Computed values

Q: What does DFT-r2SCAN give for Zn2Ti3O8 (C2/m)?
A: The calculated band-gap energy is 2.72 eV.

Task: estimate the DFT-r2SCAN result for Rb (Fddd).
Answer: calculated band-gap energy 0.00 eV
When Rb (Im-3m) is measured, the band gap is 0 eV (a metal, no gap).

Task: estimate the DFT-HSE06 result for GdMgFe2O6 (P1).
Answer: calculated band-gap energy 1.28 eV

Task: estimate the DFT-HSE06 result for C13H17BrClNO2 (P2_1).
Answer: calculated band-gap energy 5.52 eV

Task: estimate the DFT-r2SCAN result for Pd9AgBi2 (P4/mmm).
Answer: calculated band-gap energy 0.00 eV

Q: What does DFT-r2SCAN give for LiGdCu2F8 (I222)?
A: The calculated band-gap energy is 1.82 eV.

Q: What does DFT-HSE06 give for BaO (P6_3/mmc)?
A: The calculated band-gap energy is 3.68 eV.
When BaO (Fm-3m) is measured, the band gap is 4.2 eV (single crystal).

Task: estimate the r²SCAN+U result for LiNbO3-type NiTiO3.
Answer: calculated band-gap energy 3.07 eV

Task: estimate the DFT-HSE06 result for Ag2Co3F8 (C2/m).
Answer: calculated band-gap energy 3.18 eV

Q: What does DFT-r2SCAN give for Cu2GaF6 (Pnnm)?
A: The calculated band-gap energy is 0.06 eV.

Task: estimate the DFT-HSE06 result for Zr5Ti7O24 (P2).
Answer: calculated band-gap energy 4.53 eV

Task: estimate the DFT-HSE06 result for AuGaTe2 (Ibam).
Answer: calculated band-gap energy 0.34 eV

Q: What does DFT-HSE06 give for Y3Ge6N11 (P4bm)?
A: The calculated band-gap energy is 4.04 eV.

Task: estimate the DFT-HSE06 result for Dy2Be2GeO7 (P-421m) (remark: 4f levels left out).
Answer: calculated band-gap energy 6.34 eV

Task: estimate the DFT-r2SCAN result for RbBa2RuO5 (Immm).
Answer: calculated band-gap energy 1.40 eV

Q: What does r²SCAN+U give for BaCu3Ti4O12 (Im-3)?
A: The calculated band-gap energy is 1.92 eV.

Task: estimate the DFT-r2SCAN result for ZnAt2O6 (P21).
Answer: calculated band-gap energy 2.97 eV

Task: estimate the DFT-HSE06 result for C2H3F2NO (P21/c).
Answer: calculated band-gap energy 6.15 eV

Q: What does DFT-r2SCAN give for NbRhSb (F-43m)?
A: The calculated band-gap energy is 0.00 eV.

Q: What does DFT-HSE06 give for NbVO4 (I4_1md)?
A: The calculated band-gap energy is 2.39 eV.

Q: What does DFT-HSE06 give for Sc2AlVO6 (R3)?
A: The calculated band-gap energy is 3.08 eV.

Task: estimate the DFT-r2SCAN result for YMgPdAu (F-43m).
Answer: calculated band-gap energy 0.00 eV

Task: estimate the r²SCAN+U result for Tl2FeRhO6 (R3).
Answer: calculated band-gap energy 0.00 eV

Q: What does DFT-HSE06 give for C15H15O2RuS (P-1)?
A: The calculated band-gap energy is 3.18 eV.